DFT results

| Crystal | Space group | System | Method | Remark | Result | experiment |
|---|---|---|---|---|---|---|
| Ba2LaNbO6 | C2/m, monoclinic | - | SevenNet-0 (machine-learned potential) | - | V/N 16.7 A^3/atom | volume = 16.10 Å³/atom (diffraction) |
| ordered Hf0.5Zr0.5I4 | P2, monoclinic | - | PW91 | doubtful: it includes the strain energy of another functional's geometry | formation energy referenced to the P2/c phases of HfI4 and ZrI4 -0.145 meV/atom | - |
| ordered Ge0.5Si0.5O2(110) slab | C2221, orthorhombic | 5.1 Å thick film | optB88-vdW | - | ionization potential (IP) 8.64 eV | - |
| TiNbO4(100) slab | Cmmm, orthorhombic | 9.9 Å thick film | DFT (r2SCAN) | - | average nearest-neighbor distance 1.921 Å; separation of the film's two opposite outermost atomic planes 9.135 Å; closest atom–atom distance 1.823 Å | - |
| ordered Cd0.25Hg0.75Te | P-43m, cubic | - | DFT (PBE) | - | E_form -0.23 eV per atom | - |
| SnSTe | P3m1, trigonal | ultrathin sheet, 1 monolayer | DFT (LDA) | - | mean density of states in a window of roughly ±0.2 eV centred on E_F 0.390 states/eV per atom | - |
| HgZn5S3Se3 | P3m1, trigonal | - | MACE-MPA-0+D3(BJ) (machine-learned potential) | - | bulk modulus B 66 GPa | - |
| ordered W0.5Mo0.5N | P63/mmc, hexagonal | S substitutional on N, substitution level 1/16 | PET-OMAD-S (machine-learned potential) | - | energy of substitution 1.91 eV | - |
| SrNi2As2(100) slab | I4/mmm, tetragonal | 8.3 Å thick film | DFT (PBE) | - | mean density of states in a window of roughly ±0.2 eV centred on E_F 0.695 states/eV per atom | - |
| GaBNSb | R3m, rhombohedral | Si substitutional on B, substitution level 1/7 | PET-OMat-S (machine-learned potential) | doubtful: it includes the strain energy of another functional's geometry | energy of substitution 0.84 eV | - |
| PbSnSSe(11-20) slab | R3m, rhombohedral | 8.4 Å thick film | HSE06@PBE | - | ionization potential (IP) 4.74 eV | - |
| Li3Ag3Sn2 | Pmm2, orthorhombic | Bi substitutional on Sn (site 1 of 2), substitution level 1/8 | PET-MAD-S 1.6 (machine-learned potential) | - | energy of substitution -0.03 eV | - |
| YScAlN3(11-20) slab | P3m1, trigonal | 6.4 Å thick film | PET-OMat-S (machine-learned potential) | - | surface energy γ 1.71 J m⁻² | - |
| In2Bi(11-20) slab | P63/mmc, hexagonal | 5.5 Å thick film | DFT (PBE) | - | workfunction 4.21 eV | - |
| Cu2Al3 | P-3m1, trigonal | neutral Cu self-interstitial, 45-atom host supercell | r²SCAN+D3(BJ) | - | mean density of states in a window of roughly ±0.4 eV centred on E_F 0.216 states/eV per atom | - |
| wurtzite mercury(II) telluride(10-10) slab | - | 4.0 Å thick film | DFT (r2SCAN) | - | average nearest-neighbor distance 2.775 Å; separation of the film's two opposite outermost atomic planes 2.073 Å; closest atom–atom distance 2.775 Å | - |
| Hf2V2GeSi | P4mm, tetragonal | neutral Hf-site vacancy (13-fold site), 24-atom host supercell | DFT (PBEsol) | - | average outward breathing displacement of the defect's nearest neighbours -0.018 Å; largest displacement of a host atom 0.087 Å | - |
| Sr2Pb2ZrSnTi2O12 | I4mm, tetragonal | - | DFT (r2SCAN) | doubtful | m_e* 0.78 m₀ | - |
| Mg2Sn2SiGeO10 | Cm, monoclinic | - | DFT (r2SCAN) | - | m_e* 0.34 m₀ | - |
| SnSi5Ge5C | Pm | Sb substituting for Si (site 1 of 5), 1 in 10 | DFT (LDA) | doubtful: it includes the strain energy of another functional's geometry | energy of substitution -0.25 eV | - |
| Sr2TiSnO6(100) slab | I4/m, tetragonal | 11.2 Å thick film | rev-vdW-DF2 | - | ionization potential (IP) 6.50 eV | - |
| rock-salt indium monophosphide | Fm-3m, cubic | neutral In-site vacancy, supercell size: 32 atoms, chemical potential limit: In-rich | r²SCAN+rVV10 | doubtful: it includes the strain energy of another functional's geometry | formation energy 2.46 eV | - |
| chromium silicon tritelluride | - | neutral Cr-site vacancy in a sheet, 30-atom host supercell | DFT (r2SCAN) | doubtful: the moment doesn't fit the electron count, so bands are partly filled on this k-mesh | cell spin magnetic moment 13 Bohr magnetons; maximum local spin moment 3.323 Bohr magnetons | - |
| B3 aluminium arsenide | - | neutral Al self-interstitial, 54-atom host supercell | r²SCAN0 | doubtful | cell spin magnetic moment 1 Bohr magnetons | - |